Simulation summary

When La2AlInO6 (R-3, rhombohedral) is calculated with RPA@r²SCAN, the energy of formation is -3.16 eV per atom.
When ZrPtAl (P-62m, hexagonal) (uniaxial strain ε = -2% along [1-100]) is calculated with r2SCAN, the volume is 17.6 Å³ per atom.
We ran EAM (force field) on Co2PtCu (P4mm, tetragonal) and found that its volume is 12.1 Å³ per atom.
When Co2Cu3In5 (P3m1) (at 8 GPa) is calculated with r2SCAN, the lattice constant a is 2.991 Å, the lattice constant c is 21.03 Å, the density is 8.997 g/cm³, the mean distance to the nearest neighbour is 2.606 Å, the shortest distance from Cu to its first shell of neighbours is 2.411 Å and the longest distance from Cu to its first shell of neighbours is 2.672 Å.
We ran AM05 on BaMg2LaNi (P4/mmm, tetragonal) and found that its volume is 28.1 Å³ per atom.
When SrCaCu2As2 (P-3m1, trigonal) (+1.5% uniaxial deformation along [0001], cell otherwise fixed) is calculated with rMS-RPBEl, the calculated band gap is 0.00 eV.
When Mo4Zr (I4/m, tetragonal) (same cell size and shape as Ta4Zr) is calculated with r2SCAN, the calculated band gap is 0.00 eV.
We ran PET-MAD-S 1.6 (machine-learned potential) on BaLa3Te4 (Cmmm) and found that its volume is 35.7 Å³ per atom.
We ran PET-MAD-S 1.6 (machine-learned potential) on ordered Mo0.5W0.5Pt2 (C2/m, monoclinic) and found that its volume is 15.2 Å³ per atom.
When UNi2Ge2 (I4/mmm, tetragonal) is calculated with PBEsol+SOC, the density of states within about 0.4 eV of the Fermi level is 1.502 states/eV per atom, the largest spin moment on one atom is 1.484 μB and the largest orbital moment on one atom, in size is 2.358 μB.
When ordered Ga0.75Al0.25N (P3m1, trigonal) is calculated with HSE06@PBE, the calculated smallest direct gap is 3.580 eV. When Ga0.75Al0.25N (alloy, P63mc) is measured, the band gap is 3.95 eV (film, 106 nm, 300 K, spectroscopic ellipsometry).
When BaMnSb2O8 (C2/m) (on the lattice of BaMnAs2O8) is calculated with r2SCAN, the largest spin moment on one atom is 2.775 μB.
We ran MN15 on BSe (Fmm2) and found that its calculated band gap is 4.27 eV.
We ran PBEsol on Ta4Ru5Al (P4/mmm, tetragonal) and found that its energy of formation is -0.42 eV per atom.
We ran r2SCAN on SiZrTi2O8 (P422) and found that its onset of strong absorption (10 per μm) is 3.534 eV, its reflectance at 589 nm is 20.08 %, its refractive index at 589 nm is 2.621, its extinction coefficient at 589 nm is 0.083, its refractive index at 193 nm is 2.629 and its extinction coefficient at 193 nm is 1.580.
We ran PBEsol on Ir6NiRu (Cmmm, orthorhombic) (biaxial ε_∥ = -1.2%, (001) plane) and found that its volume is 13.4 Å³ per atom.